DFT results

DFT (PBEsol) gives Nb2InO6 [C2/m] a formation energy from the elements of -2.36 eV per atom.
hybrid DFT (HSE06) predicts that ilmenite-type calcium tin oxide (biaxial ε_∥ = -1.5%, (0001) plane) has an atomic volume of 13.2 Å3/atom. Experimentally, unstrained CaSnO3 (R-3) has a volume of 13.29 Å³/atom (diffraction).
DFT (PBEsol) predicts that NbMn2Ga [Fm-3m] (magnetic moments reversed on every other (001) plane) has a D(E) averaged from about 0.4 eV below to about 0.4 eV above E_F of 1.377 states/eV per atom, a highest spin moment of any atom of 0.000 μ_B and an E − E_FM (FM-initialized reference) of 108.6 meV per Mn atom.
PET-OMat-S (machine-learned potential) predicts that CaAgAuSiTe3Se [P1] has an atomic volume of 30.7 Å3/atom.
PET-OMat-S (machine-learned potential) gives LaScPtFeZn4 [Amm2] a Hill shear modulus of 20.68 GPa, a Young's modulus (Voigt–Reuss–Hill average) of 56.40 GPa, a Hill-averaged Poisson ratio of 0.363, a speed of sound (longitudinal, polycrystalline) of 3.513 km s⁻¹, a polycrystalline transverse sound velocity of 1.627 km s⁻¹ and a θ_D from elastic constants of 206.3 K.
SevenNet-l3i5 (machine-learned potential) gives Nb2AlMo [Fm-3m] a lowest q = 0 optical phonon frequency ν_opt (minus sign if imaginary) of 57.12 1/cm.
hybrid DFT (HSE06) gives Ga6NAs5 [P3m1] a computed E_gap of 0.00 eV.
PET-OMat-S (machine-learned potential) predicts that TaRu3 [Pm-3m] has a Hill shear modulus of 113.9 GPa, a Young's modulus (Voigt–Reuss–Hill average) of 297.8 GPa, an elastic stiffness constant C11 of 354.2 GPa, an elastic stiffness constant C12 of 209.0 GPa, an elastic stiffness constant C44 of 154.1 GPa and a Hill-averaged Poisson ratio of 0.307.
hybrid DFT (HSE06) gives MgAgScSe3 [Cm] a computed direct gap E_g,dir of 2.798 eV.
DFT (r2SCAN) gives CsZnCoH6 [P312] (remark: without LO-TO splitting) an ω_max(Γ) of 1863 1/cm.
PET-OMat-S (machine-learned potential) gives Ta2Ru3CrN6 [C2/m] (remark: without LO-TO splitting) an ω_max(Γ) of 572 1/cm.
Hartree-Fock predicts that NaCuIn2Se4 [Aem2] has an absorption edge at α = 10 μm⁻¹ of 7.177 eV, a reflectance (589 nm) of 10.25 %, a real part of the complex refractive index at 589 nm of 1.942, an extinction coefficient at 589 nm of 0.000, a real part of the complex refractive index at 193 nm of 2.297 and an extinction coefficient at 193 nm of 0.000.
DFT (r2SCAN) predicts that scheelite SrWO4 [I41/a] (+4.5% shear strain between [001] and [100]) (remark: doubtful) has a m_h* (harmonic average over directions) of 2.521 m_0.
hybrid DFT (HSE06) predicts that Sc2InSe4Cl [C2/m] has a computed E_gap of 0.96 eV.
DFT (r2SCAN) gives Zr3NiLiCuAl3 [P-62c] a D(E) averaged from about 0.4 eV below to about 0.4 eV above E_F of 0.555 states/eV per atom.
DFT (r2SCAN) gives BeCu2SnS4 [I-42m] an atomic volume of 18.3 Å3/atom.
hybrid DFT (HSE06) predicts that VCd3 [Pm-3m] (remark: doubtful: it includes the strain energy of another functional's geometry) has a formation energy from the elements of 0.05 eV per atom.
DFT (r2SCAN) predicts that MoW3NiSi7 [Pmm2] has a D(E) averaged from about 0.4 eV below to about 0.4 eV above E_F of 0.473 states/eV per atom.
DFT (PBEsol) gives FeCuAs2O6 [R3] a density ρ of 5.231 g/cc, a mean nearest-neighbor separation of 1.876 Å, an a-axis length of 5.363 Å, a c lattice constant of 13.96 Å and a mean As-site bond distance (CN = 6) of 2.246 Å.
r²SCAN+rVV10 predicts that SrCuO2 [Cmcm] (uniaxial strain ε = -2% along [010]) has an atomic volume of 13.2 Å3/atom.
r²SCAN-L predicts that Zn2AlO4 [I4/mmm] has a D(E) averaged from about 0.2 eV below to about 0.2 eV above E_F of 0.744 states/eV per atom.
DFT (PBEsol) predicts that ThCu2Sb2 [P-3m1] has a compression modulus of 86 GPa.
DFT (r2SCAN) gives NbAu5 [Cmmm] (+1% biaxial strain in the (001) plane) an a-axis length of 4.437 Å, a unit-cell parameter b of 12.10 Å, a c lattice constant of 3.960 Å, a density ρ of 16.84 g/cc, a mean nearest-neighbor separation of 2.799 Å and a d_min(Nb–first shell) of 2.800 Å.
DFT (PBEsol) gives Zn3SSeTe [Imm2] (remark: doubtful) a low-frequency dielectric constant of 10.8.